Computed values

optPBE-vdW run on In2La2Se3Te [Pm, #6] (remark: without LO-TO splitting) finished: highest zone-center phonon = 171 cm-1
PET-MAD-S 1.6 (machine-learned potential) run on BeSe [P42/mnm, #136] (remark: without LO-TO splitting) finished: highest zone-center phonon = 567 cm-1 [experiment: BeSe (F-43m): highest zone-centre phonon 501 cm⁻¹ (film, Raman scattering)]